DFT results

| Compound | Symmetry | System | measured | Method | Remark | Atomic volume [Å^3/atom] |
|---|---|---|---|---|---|---|
| Fe3Co6Ni2Pd4 | Cm | Cm order with 33% unlike pairs | - | EAM (force field) | - | 12.4 |
| InGa3Al2As2Sb4 | P1 | +2% uniaxial strain along [010] | - | HSE06 | - | 28.1 |
| TaWV₂C₄ | C2/m | - | - | BEEF-vdW | - | 10.0 |
| MnPtNi2N | P4/mmm | spins parallel | - | r2SCAN | doubtful | 11.3 |
| TiSn2Pt2Se10 | C2/m | at 1.5 GPa | - | rev-vdW-DF2 | - | 22.5 |
| HfTiP | P6̄2m | uniaxial [112̄0] strain of +1% | - | r2SCAN | - | 16.0 |
| KMnVF₆ | P312 | - | - | r2SCAN | - | 15.9 |
| CdZnTe2 | R3m | -1% biaxial strain in the (0001) plane | - | bond-order (force field) | - | 30.3 |
| InGa₄P₄Sb | Imm2 | - | - | r2SCAN | - | 22.7 |
| MnCu4Hg5 | P4/mmm | +1.2% biaxial strain in the (001) plane | - | r2SCAN | - | 16.8 |
| YFeC₂ | Amm2 | - | - | SevenNet-0 (machine-learned potential) | - | 12.3 |
| Mg₄LaIn₃ | P4/mmm | - | - | r2SCAN | - | 26.3 |
| RuCuZn₂ | Fm3̄m | - | - | PET-OMAD-S (machine-learned potential) | - | 12.7 |
| TaNb₂Mo₂W₆ | Cm | under biaxial strain of -1% in the (100) plane | - | HSE06 | - | 16.0 |
| KSnAs | P6₃mc | under biaxial strain of -1% in the (101̄0) plane | unstrained KSnAs (P63mc): volume = 31.13 Å³/atom (diffraction) | SCAN | - | 31.0 |
| AuIn₂AsS₂ | I4̄m2 | - | - | PET-MAD-S 1.6+D3(BJ) (machine-learned potential) | - | 25.1 |
| SnC2Si13 | P-42m | - | - | r2SCAN | - | 18.0 |
| LaZrN₂ | R3̄m | under biaxial strain of +2.25% in the (0001) plane | - | r2SCAN | - | 15.0 |
| La₂Au₆Zn | P3̄m1 | - | - | optB88-vdW | - | 21.6 |
| La₆IrO₁₂ | R3̄ | - | - | LDA | - | 15.3 |
| MgZn₆S₆Se | R3m | under 0.5 GPa pressure | - | PBEsol | - | 20.0 |
| Pd₄NiCuGa₂ | P4/mmm | - | - | HSE06 | - | 13.7 |
| GeC | P3m1 | - | - | GFN1-xTB (tight binding) | - | 12.4 |
| FeAg₂ZnO₄ | P2/m | parallel magnetic moments | - | r2SCAN | doubtful | 11.8 |